First-principles data

We ran DFT-PBEsol on Al$_{2}$Zr$_{4}$CN (No. 164) and found that its density is 5.585 g/cm³, its mean distance to the nearest neighbour is 2.443 Å, its lattice constant a is 3.262 Å, its lattice constant c is 14.35 Å and its mean distance from the Zr site to its 3 nearest neighbours is 2.261 Å.
When α-Ta$_{2}$C (No. 164) (uniaxial strain ε = +1% along [0001]) is calculated with MACE-MPA-0 (machine-learned potential), the volume is 13.9 Å³ per atom. In the lab, unstrained Ta2C (P-3m1) shows a volume of 13.77 Å³/atom (293 K, diffraction).
We ran optB88-vdW on CaC$_{2}$ (No. 139) (+1.6% biaxial strain parallel to (100)) and found that its calculated band gap is 1.40 eV.
We ran DFT-r2SCAN on AuIn2 (Fm-3m) (-1% biaxial strain in the (001) plane) and found that its phonon-limited resistivity at 300 K is 7.5 μΩ cm. Experimentally, unstrained AuIn2 (Fm-3m) has a resistivity of 8 μΩ cm (295 K, quoted from Jan et al.).
We ran DFT-PBEsol on CsCl-type RuSc ((001) in-plane biaxial strain of +1%, no out-of-plane cell relaxation) (remark: doubtful: the k-mesh, or the interpolation on it, may be too coarse) and found that its resistivity from phonons at 300 K (in the basal plane) is 8.431 μΩ cm, its resistivity from phonons at 300 K (along c) is 8.826 μΩ cm, its electron-phonon coupling constant λ is 0.442 and its electrons' mean free path at 300 K is 8.729 nm.
We ran DFT-r2SCAN on Si2CSn (Fmm2) and found that its lattice constant a is 3.677 Å, its lattice constant b is 8.951 Å, its lattice constant c is 9.069 Å, its density is 4.159 g/cm³, its mean distance to the nearest neighbour is 1.994 Å and its shortest distance from C to its first shell of neighbours is 1.918 Å.
When rock-salt LuS (+1.5% biaxial strain parallel to (001)) is calculated with DFT-PBE, the volume is 20.1 Å³ per atom. In experiments on unstrained LuS (Fm-3m), the volume is 19.12 Å³/atom (diffraction).
When Al$_{4}$PN$_{3}$ (No. 160) is calculated with PBE+D3, the density of states within about 0.2 eV of the Fermi level is 0.116 states/eV per atom.